At the DFT (r2SCAN) level, trigonal Mg₂BaO₃ [P3̄m1, No. 164] shows a calculated VBM–CBM gap of 1.91 eV.

According to hybrid DFT (HSE06), a neutral Te monovacancy (V_Te) in monoclinic ordered CuAlTe₀.₅S₁.₅ [C2, No. 5] has a total magnetic moment difference (cell with one vacancy minus perfect cell) of 0.00 Bohr magnetons.

At the a Pourbaix diagram (r2SCAN, with tabulated energies of ions and oxides) level, orthorhombic TiAsTe [Immm, No. 71] (pH: 7) shows a thermodynamic driving force for aqueous decomposition at pH 7 and a potential of 1.23 V of 5.34 eV per atom, a dissolved plus gaseous atom fraction on an O- and H-free basis (pH = 7, E = 1.23 V) of 67 % and a Pilling–Bedworth ratio for the O-containing solids formed at pH 7 and 1.23 V of 0.5.

At the a fit to the RPA's screening (on r2SCAN's bands) level, orthorhombic indium vanadate shows a range-separation parameter μ of 1.36 Å⁻¹.

At the r2SCAN+rVV10 level, orthorhombic TiCuKTe₃ [Cmcm, No. 63] shows an incompressibility of 32 GPa.

According to DFT (r2SCAN), the (001) surface of Ba9In4 [I4/m] has a surface formation energy of 0.43 J/m^2.

According to RPBE, the (100) surface of B19 MoRh [Pmma] (slab: large) has a RPBE ΔE_ads(*H) of -0.69 eV.

At the the study of a defect (r2SCAN+rVV10, against HSE06's band edges) level, interstitial P in Hg2CdTe2S [Cmc21] shows a formation energy of the defect with the Fermi level at mid-gap, under growth conditions that favour it of 1.45 eV and a ΔEf of the interstitial (EF at mid-gap, μ of the pure element) of 1.45 eV.

According to hybrid DFT (HSE06), orthorhombic strontium metaniobate [Pbam, No. 55] has a calculated VBM–CBM gap of 4.12 eV. When SrNb2O6 (P21/c) is measured, the band gap is 4.18 eV (powder, UV-vis diffuse reflectance absorption edge).

At the DFT (r2SCAN) level, rhombohedral Cu₃O₂(112̄0) surface [R3̄m, No. 166] shows a WF of 5.57 eV.

According to r2SCANh, η2-AlCu [C2/m, No. 12] has a mean atomic volume of 13.7 Å^3/atom. Experiment gives it a volume of 14.03 Å³/atom (diffraction).

According to the study of adsorption in HSE06 (starting from r2SCAN's structures), orthorhombic scandium molybdate(100) surface has an OH adsorption energy (HSE06) of 2.36 eV.

At the r2SCAN+U level, Ba3CoO5 [I4/mcm] shows a theoretical density of 5.92 g cm⁻³ and an energy relative to competing phases of -12 meV/atom.

At the DFT (r2SCAN) level, ZrMnPt6 [Fm-3m] shows an E_f of -0.80 eV per atom.

According to DFT (r2SCAN), the (111) surface of HgZn16Be15Te32 [I-4m2] has a surface formation energy of 0.34 J/m^2.

According to DFT (r2SCAN), monoclinic CuLi₂F₄(102̄) surface [Pc, No. 7] (remark: may be polar) has a surface formation energy of 0.58 J/m^2.

At the r2SCAN+rVV10 level, rhombohedral Sr₄Se₃ [R3̄m, No. 166] shows a modulus of elasticity in shear of 19 GPa and a Young's modulus (Y) of 49 GPa.

At the DFT (r2SCAN) level, stannite-type FeCu₂GeSe₄(001) surface shows a surface formation energy of 0.38 J/m^2.

At the DFT (r2SCAN) level, orthorhombic AlZnAsS [Pmm2, No. 25] shows a mean atomic volume of 21.2 Å^3/atom.

At the r2SCAN+rVV10 level, hexagonal La₅Ge₃N [P6₃/mcm, No. 193] shows a theoretical density of 6.50 g cm⁻³, an energy relative to competing phases of 23 meV/atom, a crystal binding energy relative to isolated atoms of 5.33 eV per atom and a DOS at the Fermi level of 0.14 per eV per atom.

According to DFT (r2SCAN), cubic Os₄Zr₁₁(111) surface [Fm3̄m, No. 225] has a surface formation energy of 1.85 J/m^2.

At the DFT (r2SCAN) level, rock-salt lanthanum nitride(210) surface [Fm3̄m, No. 225] shows a surface formation energy of 0.87 J/m^2.

At the DFT (r2SCAN) level, gittinsite (ZrCaSi₂O₇) shows a modulus of elasticity in shear of 66 GPa and a Young's modulus (Y) of 172 GPa.

At the DFT (r2SCAN) level, orthorhombic ZrHf₂As(021) surface [Cmcm, No. 63] shows a WF of 3.75 eV.

According to hybrid DFT (HSE06), monoclinic CaTe₃O₈ [C2/c, No. 15] has a calculated VBM–CBM gap of 3.70 eV.

At the DFT (r2SCAN) level, monoclinic Ta₁₂YGd₃O₃₆ [Cm, No. 8] (remark: the magnetic order is undecided) shows a magnetization M of 0.13 μ_B/atom.

At the the study of a defect (r2SCAN+rVV10, against HSE06's band edges) level, P at an interstitial site (Pᵢ) in CuAu-ordered In₀.₅Ga₀.₅Sb shows a formation energy of the defect with the Fermi level at mid-gap, under growth conditions that favour it of 2.57 eV and a ΔEf of the interstitial (EF at mid-gap, μ of the pure element) of 1.96 eV.

According to HSEsol, La24BiIn7O48 [Cm] has a bandgap calculated with spin–orbit coupling (SOC) of 3.38 eV, a theoretical density of 6.62 g cm⁻³ and an energy relative to competing phases of 32 meV/atom.

At the RPBE level, hexagonal Co₃YB₂(112̄2) surface [P6/mmm, No. 191] (non-spin-polarized) shows a WF of 3.69 eV.

At the DFT (r2SCAN) level, triclinic Hf₁₅CrO₃₂ [P1, No. 1] shows a mean atomic volume of 11.1 Å^3/atom.

According to DFT (r2SCAN), hexagonal RhMnAs(202̄1) surface [P6̄2m, No. 189] has a surface formation energy of 1.16 J/m^2.

At the DFT (PBEsol) level, the (001) surface of LaIr2Si2 [I4/mmm] (another cut) shows a surface formation energy of 1.56 J/m^2.